Q: What does MACE-MPA-0 (machine-learned potential) give for InSc2AlN4 in P3m1?
A: The heat of formation is -1.12 eV/atom.

Q: What does DFT-LDA give for Ni2Pd2GeSi3 in Pm (remark: doubtful: it includes the strain energy of another functional's geometry)?
A: The heat of formation is -0.55 eV/atom.

Q: What does PET-MAD-S 1.6 (machine-learned potential) give for CaBeS4 in P21/c?
A: The heat of formation is -0.96 eV/atom.

Task: estimate the rSCAN result for MnO2 (manganese(IV) oxide) in Pa-3 (FM state) (remark: doubtful: it includes the strain energy of another functional's geometry).
Answer: heat of formation -1.82 eV/atom
In the lab, MnO2 (pyrolusite, P42/mnm) shows a formation enthalpy of -124.2 kcal/mol (298 K).

Q: What does DFT (PBEsol) give for BaSn5 in P6/mmm?
A: The heat of formation is -0.36 eV/atom.

Q: What does DFT-LDA give for YTaO4 in P21 (remark: doubtful: it includes the strain energy of another functional's geometry)?
A: The heat of formation is -3.72 eV/atom.
Experiment gives YTaO4 (M' monoclinic, P2/c) a formation enthalpy of -2067 kJ/mol (powder, 298 K, oxide melt solution calorimetry with literature oxide enthalpies).

Task: estimate the DFT-LDA result for ordered BiTe0.5Se0.5 in P3m1.
Answer: heat of formation -0.23 eV/atom

Q: What does MACE-MPA-0 (machine-learned potential) give for In3PAsN in Pm?
A: The heat of formation is -0.03 eV/atom.

Task: estimate the DFT (PBE) result for CuInO2 (copper indium oxide) in P3m1.
Answer: heat of formation -0.85 eV/atom

Q: What does DFT-LDA give for ordered CaTe0.75Se0.25 in Pm-3m?
A: The heat of formation is -1.84 eV/atom.

Task: estimate the DFT-LDA result for NbW2MoSe8 in P3m1 (remark: doubtful: it includes the strain energy of another functional's geometry).
Answer: heat of formation -0.69 eV/atom

Task: estimate the LAK result for Be3NBi in Pmmm (remark: doubtful: it includes the strain energy of another functional's geometry).
Answer: heat of formation 0.23 eV/atom

Q: What does DFT (PBEsol) give for Ag4OS in P-43m?
A: The heat of formation is -0.02 eV/atom.

Task: estimate the DFT-LDA result for AgAuTcCl6 in R3.
Answer: heat of formation -0.60 eV/atom

Task: estimate the DFT-LDA result for BaCo2PAs in I4mm.
Answer: heat of formation -0.81 eV/atom

Task: estimate the DFT (PBEsol) result for Ca2IrO4 in Cmce.
Answer: heat of formation -2.09 eV/atom